DFT results

Within DFT (LDA), B2 AgGd (Pm-3m) is found to have a Fermi velocity averaged over the Fermi surface of 3.517 10⁵ m/s and a maximum site-projected spin moment of 6.782 μ_B. Within HSE06@PBE, monoclinic Hf₂ZrS₆ (C2/m, No. 12) (+1% biaxial strain in the (001) plane, other dimensions held) is found to have a computed direct band gap of 1.976 eV. Nb2O5 (Pbam) (-0.75% biaxial strain in the (010) plane) was studied in DFT-PBE, where its cell volume per atom equals 18 Å^3/atom. Experimentally, unstrained Nb2O5 (C2/c) has a volume of 11.91 Å³/atom (diffraction). Within DFT-PBE, tetragonal Sr₂TiRuO₆ (I4/m, No. 87) (-0.5% biaxial strain in the (001) plane) is found to have a perpendicular strain ε⊥ along the (001) normal of 0.372 %.